First-principles data

compound & symmetry & case & theory & remark & result & experiment \\
\hline
AlBiO3 & C2/m & - & hybrid DFT (HSE06) & - & shortest bond length from O to its first coordination sphere 1.863 Å; distance from O to its farthest first-shell neighbor 2.071 Å & - \\
CoNiAgIr intermetallic & Pmm2 & on the lattice of CoNiAgCu & PBEsol+SOC & - & D(E) averaged from about 0.2 eV below to about 0.2 eV above EF 1.271 states/eV per atom; maximum spin magnetic moment on a single atom 1.620 Bohr magnetons; maximum absolute local orbital moment 0.066 Bohr magnetons & - \\
barium magnesium chromium oxide Ba2MgCrO6 & Fm-3m & - & M06-SX & - & theoretical smallest valence-to-conduction band gap at the same k-point 1.954 eV & - \\
bismuth chromium indium oxide Bi2CrInO6 & R3 & - & DFT (r2SCAN) & without LO-TO splitting & highest Γ-point phonon frequency 662 cm^-1 & - \\
Zr3PdPt2Zn3In3 & Imm2 & at 10 GPa & vdW-DF2 & - & atomic volume 18.3 A^3/atom & - \\
barium nickel tin antimonide BaNiSnSb & Cmcm & - & DFT (r2SCAN) & - & enthalpy of formation -0.63 eV/atom & - \\
potassium thallium fluoride K4TlF5 & I4 & - & DFT (PBEsol) & - & enthalpy of formation -2.50 eV/atom & - \\
IrSn2 intermetallic & Fm-3m & - & DFT (PBEsol) & - & D(E) averaged from about 0.2 eV below to about 0.2 eV above EF 0.433 states/eV per atom; average Fermi velocity 7.653 10⁵ m/s & - \\
BaNi3 & R-3m & +2% uniaxial strain along [0001] & PET-OMat-S (machine-learned potential) & - & lowest zone-center optical phonon frequency (negative if imaginary) 48.43 cm^-1 & - \\
TiSiO4 & Cmmm & +1.5% shear strain between [010] and [001] & hybrid DFT (HSE06) & - & theoretical electronic band gap 2.66 eV & - \\
Ti2CuPd5 intermetallic & I4/mmm & - & DFT (r2SCAN) & - & net magnetization 0.15 μ_B/atom & - \\
Re3Ga & Fm-3m & - & PET-OMat-S (machine-learned potential) & without LO-TO splitting & highest Γ-point phonon frequency 194 cm^-1 & - \\
D022 TaPd3 & - & - & DFT (PBEsol) & - & intrinsic resistivity at 300 K 9.7 uOhm cm & - \\
yttrium cobalt copper carbide Y2CoCuC & P4/mmm & - & hybrid DFT (HSE06) & - & lowest zone-center optical phonon frequency (negative if imaginary) 57.43 cm^-1 & - \\
Bi2S2Te & C2/m & +1.5% uniaxial strain along [100] & PET-OMat-S+D3(BJ) (machine-learned potential) & - & strain-induced change in total energy 0.819 meV per atom; uniaxial tensile stress (negative in compression) 0.636 GPa & - \\
B7P2Bi3Sb2 & R3m & at 5 GPa & hybrid DFT (HSE06) & - & theoretical electronic band gap 0.66 eV & - \\
Zn2HgSeTe2 & Cm & - & HSE12s & - & atomic volume 28.9 A^3/atom & - \\
tin titanium oxide SnTiO3 & P2_1/m & - & DFT (PBEsol) & without LO-TO splitting & highest Γ-point phonon frequency 770 cm^-1 & SnTiO3 (R-3): highest zone-centre phonon 706 cm⁻¹ (powder, 300 K, Raman) \\
Y3Fe2Zn intermetallic & P4/mmm & - & hybrid DFT (HSE06) & doubtful & atomic volume 23.0 A^3/atom & - \\
BaYZn4 intermetallic & Immm & - & rev-vdW-DF2 & - & D(E) averaged from about 0.2 eV below to about 0.2 eV above EF 0.794 states/eV per atom & - \\
manganese tin selenide Mn2SnSe4 & Cmmm & on the lattice of Mn2SnS4 & DFT (PBEsol) & - & net magnetization 0.00 μ_B/atom & - \\
strontium molybdenum fluoride SrMoF6 & I4/m & -2% uniaxial strain along [110] & DFT (r2SCAN) & - & net magnetization 0.25 μ_B/atom & - \\
PoCl & C2/m & +1.5% biaxial strain in the (001) plane & HSE06+D3(BJ) & without LO-TO splitting & highest Γ-point phonon frequency 266 cm^-1 & - \\
VCrPt4 intermetallic & Pmmm & - & PBEsol+DMFT & - & largest lasting magnetic moment of any d shell in the paramagnetic regime 2.616 Bohr magnetons; largest instantaneous d-shell magnetic moment 3.160 Bohr magnetons & - \\
lanthanum phosphide La3P2 & C2/m & - & DFT (r2SCAN) & - & atomic volume 32.4 A^3/atom & - \\
K3Ag3P2 & R-3m & - & DFT (r2SCAN) & - & hole effective mass (harmonic mean over directions) 0.603 m0 & - \\
Nb2TiSiC4 & P3m1 & +3% shear strain between [1-100] and [0001] & DFT (PBEsol) & - & D(E) averaged from about 0.2 eV below to about 0.2 eV above EF 0.408 states/eV per atom; strain-induced change in total energy 2.091 meV per atom; shear stress component 1.886 GPa & - \\
Na3Sr3AsSb2 & P-62m & - & rVV10 & - & lowest zone-center optical phonon frequency (negative if imaginary) 82.51 cm^-1 & - \\
BeHg3TeS3 & R3m & -1.6% uniaxial strain along [1-100] & MACE-MPA-0 (machine-learned potential) & - & atomic volume 25.5 A^3/atom & - \\
strontium palladium phosphide SrPdP & I4_1md & - & DFT (PBEsol) & - & D(E) averaged from about 0.2 eV below to about 0.2 eV above EF 0.430 states/eV per atom; isotropic shear modulus μ (Hill approximation) 37.47 GPa; Young's modulus (Voigt–Reuss–Hill average) 98.12 GPa; stiffness matrix element C11 119.8 GPa; stiffness matrix element C12 55.45 GPa; stiffness matrix element C13 67.61 GPa & - \\
NbRuRhCu intermetallic & Pmmm & on the lattice of NbRuNiCu & DFT (PBEsol) & without LO-TO splitting & highest Γ-point phonon frequency 268 cm^-1 & - \\
Lu2O2S & P-3m1 & - & DFT (r2SCAN) & without LO-TO splitting & highest Γ-point phonon frequency 492 cm^-1 & - \\